Computed values

formula & symmetry & system & method & remark & result & experiment \\
\hline
cubic strontium stannate & - & - & PBEsol & - & average volume per atom 13.4 A^3/atom & SrSnO3 (Pnma): volume = 13.07 Å³/atom (diffraction) \\
IrNiSi2 (010) & Pmc2_1 & film thickness 11.9 Å & PBE & - & surface formation energy 2.59 J m-2 & - \\
ordered InSe0.5S0.5 & Pmn2_1 & nitrogen dopant on a sulfur site, with 25% nitrogen & PBEsol+D3 & - & calculated energy gap between occupied and unoccupied states 0.000 eV & - \\
Ge2SiC3 & Cm & neutral silicon-on-carbon antisite (site 3 of 3), 36 atoms per supercell, pure elements as reference & PET-OMat-S (machine-learned potential) & - & defect formation energy 0.80 eV & - \\
rock-salt lead telluride (110) & - & film thickness 18.2 Å & PBE & - & calculated lowest direct bandgap 0.791 eV & bulk PbTe (rocksalt, Fm-3m): smallest direct gap = 0.32 eV (300 K) \\
HfTi5N6 & C2/m & - & LDA & - & minimum nearest-neighbour distance 2.062 Å & - \\
In3Al3SbP2As3 & P31m & - & PBEsol & - & D_calc 4.545 g/cm3; mean nearest-neighbour distance 2.490 Å; lattice parameter a 7.177 Å; length of lattice vector c 6.829 Å; average distance from P to its 4 nearest neighbors 2.453 Å; average distance from Sb to its 4 nearest neighbors 2.723 Å & - \\
SrLi4CTe (11-20) & R3m & film thickness 10.6 Å & LDA & doubtful: the cells may differ in a second way, such as a distortion that only some of them made, so their differences needn't come from the stated change & calculated lowest direct bandgap 0.262 eV & - \\
MoSSe & P-6m2 & Sb substituting for Se, 1 in 8 & PET-OMat-S+D3(BJ) (machine-learned potential) & - & substitutional energy 1.55 eV & - \\
TiVO4 & Cmmm & (100) surface, 9.7 Å film & PET-OMat-S (machine-learned potential) & - & surface formation energy 0.71 J m-2 & - \\
Ti2NbTa2C5 & C2/m & boron dopant on a carbon site (next to 1 Nb, 2 Ta and 3 Ti), with 10% boron & PBE & - & lattice parameter a 10.41 Å; b 3.144 Å; length of lattice vector c 7.682 Å; average distance from the dopant site to its 6 nearest neighbors 2.239 Å; atomic volume change ΔΩ/Ω0 0.887 % & - \\
cooperite (platinum(II) sulfide) & - & (101) surface plane, film thickness 15.3 Å & PBE0@PBE & - & calculated bandgap 2.16 eV & bulk PtS (P42/mmc): optical gap = 0.8 eV (300 K, direct) \\
CoNi & P-6m2 & - & MEAM (force field) & - & average volume per atom 11.0 A^3/atom & - \\
SrMg2N2 & P-3m1 & neutral Mg vacancy, 30-atom cell, from the pure elements & PET-OMat-S (machine-learned potential) & - & defect formation energy 3.65 eV & - \\
NaFeAs (sodium iron arsenide) & P4/nmm & - & LDA & doubtful & mean density of states in a window of roughly ±0.2 eV centred on EF 0.523 states/eV per atom & - \\
ordered PtGe0.5Si0.5 (100) & Pmn2_1 & film thickness 3.6 Å & PBEsol & - & surface formation energy 1.12 J m-2 & - \\